the Fe3Co2Ni(110) surface (space group P4/mmm) (8.0-Å-thick slab) was studied in vdW-DF, where its work function φ equals 4.59 eV.

Within optB88-vdW, the SrNi2Ge2(101) surface (space group I4/mmm) (3.8-Å-thick slab) is found to have a work function φ of 4.51 eV.

The (110) surface of Fe3Co2Al (space group P4/mmm) (3.9 Å film) was studied in PBEsol, where its work function φ equals 4.78 eV.

The (110) surface of Mo2Co2Ni (space group I4/mmm) (3.7 Å film) was studied in LDA, where its work function φ equals 4.44 eV.

The (111) surface of IrAl3 (space group Pm-3m) (6.7 Å film) was studied in PBEsol, where its work function φ equals 4.52 eV.

Measurements on K (Im-3m) find a work function of 2.26 eV. the bcc K(111) surface (12.1-Å-thick slab) was studied in revPBE, where its work function φ equals 0.88 eV.

Within BLYP, a (110) slab of monteponite (CdO) (9.9-Å-thick slab) (remark: doubtful) is found to have a work function φ of 4.86 eV.

Within PBEsol, the Ba3Al2Si2(010) surface (space group Immm) (10.0-Å-thick slab) is found to have a work function φ of 2.70 eV.

Within PBE, the Zr3Ru3VSi2(10-10) surface (space group P-62m) (11.5-Å-thick slab) is found to have a work function φ of 3.47 eV.

Within BLYP, the Fe4Co(110) surface (space group I4/m) (9.0-Å-thick slab) is found to have a work function φ of 3.32 eV.

Within PBEsol, the Pt3TeSSe4(010) surface (space group Cm) (7.6-Å-thick slab) is found to have a work function φ of 5.01 eV.

the PtPd2(001) surface (space group I4/mmm) (11.9-Å-thick slab) was studied in PBEsol, where its work function φ equals 5.18 eV.

Within PBE, the HfTiSbP(11-20) surface (space group P63mc) (3.7-Å-thick slab) is found to have a work function φ of 4.62 eV.

Within PBE, the TiNbGe2Si2(100) surface (space group C2) (4.3-Å-thick slab) is found to have a work function φ of 4.43 eV.

Experimentally, InSe (R3m) has a work function of 4.5 eV ((001) face, XPS secondary-electron cutoff). The (010) surface of InSe (space group Pnnm) (22.1 Å film) was studied in PBE+D3(BJ), where its work function φ equals 4.16 eV.

Measurements on ZrN (Fm-3m) find a work function of 3.9 eV. the rock-salt ZrN(001) surface (11.5-Å-thick slab) was studied in PBE, where its work function φ equals 2.34 eV.